DFT results

We ran mBJ on PbTiO₃ (lead titanium oxide) (space group P4mm, No. 99) (+3% isotropic strain within the (001) plane) and found that its calculated E_g (direct) is 2.405 eV.
We ran GW (G0W0 from PBE) on GaAs (gallium(III) arsenide) (+2.4% isotropic strain within the (001) plane) and found that its calculated E_g (direct) is 0.938 eV. As measured, unstrained GaAs (cubic, F-43m) has a band gap of 1.4 eV (298 K).
We ran HSE on rock-salt SrSe (space group Fm-3m) (-3.6% biaxial strain in the (001) plane, other dimensions held) and found that its calculated E_g (direct) is 3.448 eV. Measurements on unstrained SrSe (Fm-3m) find a smallest direct gap of 4.47 eV (single crystal, optical spectra).
We ran B3PW91 on half-Heusler TiPdSn (space group F-43m) and found that its calculated E_g (direct) is 2.176 eV.
When ordered In₀.₅Al₀.₅N (space group P3m1, No. 156) is calculated with HSE06@PBE, the calculated E_g (direct) is 2.037 eV. Experimentally, In0.5Al0.5N (alloy, wurtzite, P63mc) has an optical gap of 2.56 eV (film, sputtered on sapphire, degenerate n-type 10^20-10^21 cm-3, Burstein-Moss shifted).
We ran revPBE on LiF (lithium fluoride) (+1% isotropic strain within the (111) plane) and found that its calculated E_g (direct) is 9.227 eV. As measured, unstrained LiF (Fm-3m) has a band gap of 13.6 eV (direct, at zone centre).
When perovskite potassium tantalum oxide (uniaxially strained by -3% along [001]) is calculated with rVV10, the calculated E_g (direct) is 2.777 eV. In the lab, unstrained KTaO3 (Pm-3m) shows a smallest direct gap of 4.35 eV (single crystal, spectroscopic ellipsometry).
We ran rev-vdW-DF2 on matlockite-type BaFI and found that its calculated E_g (direct) is 3.942 eV.
When ordered InP₀.₇₅As₀.₂₅ (space group P4̄3m, No. 215) (in the In₄P₃Sb lattice) is calculated with PBE0, the calculated E_g (direct) is 1.333 eV.
When K₂S (dipotassium sulfide) (space group Fm3̄m, No. 225) is calculated with HSE06@PBE, the calculated E_g (direct) is 3.570 eV.
When YAlN2 (space group P3m1) (+1.5% biaxial strain in the (0001) plane) is calculated with r²SCAN, the calculated E_g (direct) is 2.542 eV.
We ran DFT-LDA on fluorite-type stannic oxide (remark: doubtful: the gap is so narrow that the bands may be crossed or inverted) and found that its calculated E_g (direct) is 1.446 eV. In experiments on SnO2 (rutile, P42/mnm), the band gap is 3.5 eV.